Computed values

DFT (PBEsol) run on cubic SrNbO₃ finished: density of states within about 0.2 eV of the Fermi energy = 0.233 states/eV per atom
r2SCAN meta-GGA run on wurtzite CdO (P63mc) finished: G_Hill = 15.68 GPa, Young's modulus E in the Hill approximation = 44.73 GPa, second-order elastic constant C11 = 142.2 GPa, second-order elastic constant C12 = 110.1 GPa, second-order elastic constant C13 = 93.79 GPa
DFT-LDA run on InAlO3 (Cm) finished: calculated lowest direct bandgap = 2.154 eV
LDA+U run on stishovite (silica) finished: calculated band gap E_g = 5.7 eV [experimental value: optical gap 8.75 eV (single crystal, 290 K, optical absorption threshold)]
DFT (PBEsol) run on SnGeSi₆ (P4̄2m, no. 111), under 3 GPa pressure finished: volumetric strain = -3.392 %
DFT-LDA run on SnMo₃SeTe₇ (P3m1, no. 156) (remark: doubtful: it includes the strain energy of another functional's geometry) finished: E_f = -0.2 eV/atom
RPBE run on MgCu₃O₄ (P3m1, no. 156) finished: density of states within about 0.2 eV of the Fermi energy = 0.919 states/eV per atom, spin polarization near E_F = -9.51 %, highest spin magnetic moment among all atomic sites = 0.174 μ_B
PET-OMat-S (machine-learned potential) run on HfZrNi₂Si₄ (Pm, no. 6) (remark: without LO-TO splitting) finished: highest Γ-point phonon frequency = 401 1/cm
DFT (PBE) run on LaAgO3 (R-3c), started as R3c finished: total-energy difference E − E_R3̄c = 0.00 meV atom⁻¹
PBE+D3(BJ) run on W3MoTe8 (Pm), +3% biaxial strain in the (001) plane, other dimensions held finished: density of states within about 0.4 eV of the Fermi energy = 0.348 states/eV per atom, mean in-plane stress (negative in compression) = 5.142 GPa
DFT (PBEsol) run on CaCuO2 (P4/mmm) finished: density of states within about 0.4 eV of the Fermi energy = 0.184 states/eV per atom
r2SCAN meta-GGA run on shandite Ni₃Pb₂S₂, (0001) biaxial strain, ε = +1.5% finished: calculated band gap E_g = 0.0 eV
DFT (PBE) run on AgInBi2 (Immm), -2% biaxial strain in the (001) plane (remark: doubtful) finished: strain energy = 4.108 meV atom⁻¹
HSE06 hybrid DFT run on CdCl2-type cobalt chloride (R3̄m, no. 166), (0001) biaxial strain, ε = -2.25% finished: highest spin magnetic moment among all atomic sites = 2.658 μ_B [experimental value: unstrained CoCl2 (R-3m): ordered moment 3 μB (for Co, neutron diffraction)]
SevenNet-l3i5 (machine-learned potential) run on LaScAl₂O₆ (Imm2, no. 44) (remark: without LO-TO splitting) finished: highest Γ-point phonon frequency = 712 1/cm
DFT (PBEsol) run on Pb₄SnTe₅ (R3̄m, no. 166) (remark: doubtful) finished: electron band mass = 0.12 mₑ
PET-MAD-S 1.6+D3(BJ) (machine-learned potential) run on Sc4GaN5 (C2/m) finished: G_Hill = 148.7 GPa, Young's modulus E in the Hill approximation = 360.1 GPa, polycrystalline Poisson's ratio ν (Hill average) = 0.211, polycrystalline longitudinal elastic wave velocity v_l = 9.095 km s⁻¹, transverse acoustic velocity v_T in polycrystalline form = 5.505 km s⁻¹, θ_D from elastic constants = 819.1 K
r²SCAN+D3(BJ)-ATM run on TaZrCN (P3m1, no. 156), -2.4% [11̄00] uniaxial strain finished: calculated band gap E_g = 0.0 eV
MACE-MPA-0 (machine-learned potential) run on Ba2TiTaO6 (P4/mmm), +0.5% biaxial strain in the (001) plane finished: V/N = 14 Å3/atom
PET-OMAD-S (machine-learned potential) run on tantalum phosphide (P6̄m2, no. 187) (remark: without LO-TO splitting) finished: highest Γ-point phonon frequency = 372 1/cm [experimental value: TaP (non-centrosymmetric body-centred tetragonal (NbAs type), I41md): highest zone-centre phonon 410.9 cm⁻¹ (single crystal, 300 K, polarized micro-Raman)]
r2SCAN meta-GGA run on MoV₃Se₈ (C2/m, no. 12) finished: E_f = -0.7 eV/atom
PET-OMat-S (machine-learned potential) run on In3PSb2 (P3m1) finished: second-order elastic constant C44 = 17.30 GPa, polycrystalline Poisson's ratio ν (Hill average) = 0.288, empirical Vickers hardness estimate = 3.083 GPa, polycrystalline longitudinal elastic wave velocity v_l = 3.638 km s⁻¹, transverse acoustic velocity v_T in polycrystalline form = 1.986 km s⁻¹, θ_D from elastic constants = 205.4 K
MACE-MPA-0 (machine-learned potential) run on Ru₃PtNi₃Ge₄ (P3m1, no. 156), (0001) biaxial strain, ε = -0.75% finished: strain energy = 1.466 meV atom⁻¹, mean in-plane stress (negative in compression) = -2.195 GPa
PET-OMat-S (machine-learned potential) run on PtInAl (F-43m), +3.6% biaxial strain in the (001) plane finished: strain energy = 18.84 meV atom⁻¹, mean in-plane stress (negative in compression) = 4.141 GPa